Formula	Symmetry	Theory	Remark	Highest phonon wavenumber at q = 0 (without LO–TO splitting) [cm⁻¹]	lab value
ZnMoTeO6	P21212, No. 18	r²SCAN+D4	without LO-TO splitting	980	-
PaPtIn	F-43m, No. 216	DFT-r2SCAN	without LO-TO splitting	142	-
Ba5Zr5Ge2S19	P21, No. 4	r²SCAN+rVV10	without LO-TO splitting	446	-
ferroelectric LiTaO3	R3c	DFT-HSE06	without LO-TO splitting	933	-
RuSi4P4	P1	r²SCAN+rVV10	without LO-TO splitting	526	-
KBOF2	P21/c, No. 14	r²SCAN+rVV10	without LO-TO splitting	1292	-
wurtzite BN	-	r²SCAN+D4	without LO-TO splitting	1150	BN (hexagonal, AA' stacking, P63/mmc): highest zone-centre phonon = 1366 cm⁻¹ (Raman spectroscopy)
YBiCu2S4	P3m1, No. 156	DFT-PBEsol	without LO-TO splitting	342	-
CdSb2S4	R-3m	r²SCAN+rVV10	without LO-TO splitting	285	-
GeS	Cmcm, No. 63	r²SCAN+rVV10	without LO-TO splitting	299	-
Ra2YSbO6	Fm-3m, No. 225	r²SCAN+rVV10	without LO-TO splitting	733	-
Ti2NbO2N3	Cmc21, No. 36	DFT-r2SCAN	without LO-TO splitting	759	-
CsPdTlP2	Cmcm, No. 63	r²SCAN+rVV10	without LO-TO splitting	501	-
rock-salt PbS	-	DFT-r2SCAN	without LO-TO splitting	41	highest zone-centre phonon = 65.04 cm⁻¹ (300 K, zone-centre TO phonon)
ordered Hf0.5Zr0.5O2	P-4m2, No. 115	DFT-PBEsol	without LO-TO splitting	650	-
NaScSe2	R-3m	r²SCAN+rVV10	without LO-TO splitting	291	-
Sr2NF	R-3m, No. 166	r²SCAN+rVV10	without LO-TO splitting	434	-
Rb2Ni3S4	Fmmm	DFT-r2SCAN	without LO-TO splitting	376	-
In2O2(C4O4)	C2/m, No. 12	r²SCAN+rVV10	without LO-TO splitting	1836	-
O3-NaScO2	R-3m	DFT-r2SCAN	without LO-TO splitting	542	-
NaPb2SbTe4	Cm, No. 8	r²SCAN+rVV10	without LO-TO splitting	147	-
TlSe-type TlInSe2	-	r²SCAN+rVV10	without LO-TO splitting	235	-
La2MgGeO6	R-3	DFT-r2SCAN	without LO-TO splitting	725	-
RaPbF4	Cm, No. 8	DFT-HSE06	without LO-TO splitting	287	-